At the r2SCAN level, ordered Ba0.5Ca0.5ZnSi (space group P-3m1) shows an imaginary part of the interband dielectric function at 3 eV of 9.8 and an imaginary part of the interband dielectric function at 5 eV of 6.9.
According to r2SCAN, Ti2MnCoRh2Al2 (space group P-4m2) has a rigidity modulus of 78.4 GPa, a Young modulus of 200 GPa, a Poisson ratio (ν) of 0.27, a density ρ of 7.06 g/cm³, a bulk modulus (K) of 146 GPa and a universal elastic anisotropy index of 1.4.
According to r2SCAN, YbGa4Ge2 (space group I4cm) has a 5d orbital population per Yb atom (occupied states) of 1.9, a centre of gravity of the occupied Yb 5d states with respect to the Fermi energy of -4.29 eV, a 4f orbital population per Yb atom (occupied states) of 13.7, a centre of gravity of the occupied Yb 4f states with respect to the Fermi energy of -0.54 eV, a 4s orbital population per Ga atom (occupied states) of 1.0 and a centre of gravity of the occupied Ga 4s states with respect to the Fermi energy of -6.89 eV.
At the r2SCAN level, Sr2Cu5Ge3 (space group Ibam) shows an imaginary part of the interband dielectric function at 3 eV of 8.2 and an imaginary part of the interband dielectric function at 5 eV of 6.5.
According to r2SCAN, Ba4Ti11O26 (space group P1) has a mh* (3° from a) of 3.9 m_e and a hole mass 3° off the (010) normal of 25 m_e.
According to r2SCAN, Sr2MgAu (space group Amm2) has a σ_abs/V for a small spherical nanoparticle in water at λ = 400–700 nm of 52 μm²/μm³ and a σ_abs/V for a small spherical nanoparticle in water at λ = 700–1350 nm of 5.0 μm²/μm³.
According to r2SCAN, PdPtBi2 (space group P-3m1) (remark: metallic, and in good metals electrons carry most of the heat) has a bulk modulus divided by modulus of rigidity of 3.81, a longitudinal wave speed cL of 3.33 km/s, a transverse sound velocity of 1.47 km/s, a Debye sound velocity vD of 1.66 km/s, a characteristic Debye temperature Θ of 174 K and an amorphous limit of the lattice thermal conductivity of 0.43 W/(m·K). In experiments on PdPtBi2 (alloy, hexagonal NiAs type, Pd and Pt randomly sharing one site, P63/mmc), the Debye temperature is 165 K (calorimetric, specific heat).
At the r2SCAN level, MnAu6In2 (space group P4_2/mnm) shows a mean Mn Bader volume of 11.6 Å3, a mean Au Bader volume of 20.1 Å3 and a mean In Bader volume of 15.4 Å3.